Calculated properties

WS2 [P63/mmc], +2.4% biaxial strain in the (0001) plane; GFN1-xTB (tight binding); calculated band gap Eg 1.32 eV; vs expt.: WS2 (P63/mmc): band gap 1.3 eV (single crystal, p-type)
SnGe2N4 [P21/m], -1.5% biaxial strain in the (100) plane; r2SCAN; volume per atom 13.5 Å³ per atom
CuAu-ordered In0.5Ga0.5P; PET-OMat-S (machine-learned potential); volume per atom 23.6 Å³ per atom
Na2PtC2 [P-3m1]; TPSS; electron effective mass 0.14 mₑ
ordered Ga0.75Al0.25P0.75As0.25 [Cm], +3% uniaxial deformation along [010]; PBEsol; electron effective mass 0.41 mₑ
Pb3Se2Te [P-3m1]; r2SCAN; volume per atom 31.2 Å³ per atom
CGeSi10 [Cm]; PBEsol; electronic DOS in a window of about ±0.4 eV centered on the Fermi energy 0.089 states/eV per atom
Ba3Ti2SnO9 [Cmmm], -1% biaxial strain in the (001) plane; PBE; directionally averaged hole effective mass (harmonic mean) 1.193 mₑ; energy relative to the unstrained structure 2.757 meV/atom; direction-averaged in-plane stress σip (positive for tension) -3.129 GPa
In2AlP2As [P3m1], +1.5% (0001) biaxial strain; PBE; a 4.224 Å; unit cell dimension c 10.10 Å; crystallographic density Dx 4.188 g/cm³; average nearest-neighbour interatomic distance 2.506 Å; min. P–1NN distance 2.375 Å; longest P bond length in the first coordination shell 2.586 Å
CdHg2Zn3O6 [Cm], -3% (100) biaxial strain; PBEsol; energy relative to the unstrained structure 8.537 meV/atom; direction-averaged in-plane stress σip (positive for tension) -3.050 GPa
TiNbSe4 [P-4m2]; PBE (remark: doubtful); electronic DOS in a window of about ±0.2 eV centered on the Fermi energy 0.704 states/eV per atom; maximum site-projected spin moment 0.658 μB
magnesium zirconium trioxide [Cm], -2.4% (001) biaxial strain; r2SCAN (remark: doubtful: the result may have an error that comes from the set-up or the analysis); electron effective mass 1.60 mₑ
β-Si3N4 [P63/m], +1% biaxial strain in the (11-20) plane; GFN1-xTB (tight binding); directionally averaged hole effective mass (harmonic mean) 1.672 mₑ; energy relative to the unstrained structure 2.420 meV/atom; direction-averaged in-plane stress σip (positive for tension) 3.391 GPa
L12 MnPt3 [Pm-3m], ferromagnetic (111) planes stacked antiferromagnetically; PBE; electronic DOS in a window of about ±0.4 eV centered on the Fermi energy 0.984 states/eV per atom; maximum site-projected spin moment 3.691 μB; vs expt.: MnPt3 (Cu3Au type, Pm-3m): ordered moment 3.64 μB (for Mn, ordered state)
B2 TiRu; r2SCAN; volume per atom 14.5 Å³ per atom; vs expt.: volume 14.42 Å³/atom (diffraction)
Cs2LiCoF6 [R-3m], +2% (0001) biaxial strain; HSE06; calculated band gap Eg 3.94 eV
CuGaSSe [Cc]; PBE; volume per atom 20.8 Å³ per atom
LiBaPrTeO6 [F-43m]; r2SCAN; ΔHf -2.42 eV/atom
VWP2Cl2 [P-6m2]; PBE+D3(BJ); crystallographic density Dx 6.318 g/cm³; average nearest-neighbour interatomic distance 2.479 Å; a 2.930 Å; unit cell dimension c 13.00 Å; ⟨dNN⟩ (V site, 6-fold coordination) 2.445 Å
SbB5N6 [P-6m2]; r2SCAN+D3(BJ); volume per atom 10.9 Å³ per atom
CuMn2SbSe4 [Cm]; LDA; total magnetic moment per atom 0.00 μB/atom
CuCo [P-3m1]; PET-OMat-S (machine-learned potential); volume per atom 11.3 Å³ per atom
wurtzite aluminum monophosphide [P6_3mc], ε_biax = +2% in the (0001) plane, all other strains zero; r2SCAN (remark: without LO-TO splitting); ω_max(Γ) 419 1/cm
PbSn4S5 [I4/mmm]; PBEsol; volume per atom 24.1 Å³ per atom
CuBiAsCl [R3m]; MACE-MPA-0+D3(BJ) (machine-learned potential) (remark: without LO-TO splitting); ω_max(Γ) 208 1/cm
YAl4N5 [I4/mmm]; PBEsol; lowest zone-center optical phonon frequency (negative if imaginary) -159.5 1/cm
AgAuCuSn [P3m1]; r2SCAN+D3(BJ); electronic DOS in a window of about ±0.2 eV centered on the Fermi energy 0.327 states/eV per atom
Hf3VO8 [Pmmm]; PET-OMat-S (machine-learned potential) (remark: without LO-TO splitting); ω_max(Γ) 749 1/cm
TaPt2Si3 [Pmc21]; r2SCAN; electronic DOS in a window of about ±0.4 eV centered on the Fermi energy 0.270 states/eV per atom
bismuth iron oxide [R3c], ferromagnetic (0001) planes stacked antiferromagnetically; PBEsol; crystallographic density Dx 8.575 g/cm³; average nearest-neighbour interatomic distance 2.011 Å; vs expt.: BiFeO3 (rhombohedral R3c): density 8.33 g/cm³ (powder, X-ray density, XRD Rietveld)
titanium(IV) oxide [P3_121], -1% uniaxial deformation along [0001]; GFN1-xTB (tight binding); volume per atom 17.0 Å³ per atom; vs expt.: unstrained TiO2 (P42/mnm): volume 10.39 Å³/atom (300 K, diffraction)
CdPbSSe [R3m], ε_biax = +1.5% in the (11-20) plane, all other strains zero; PBE; calculated direct band gap 0.959 eV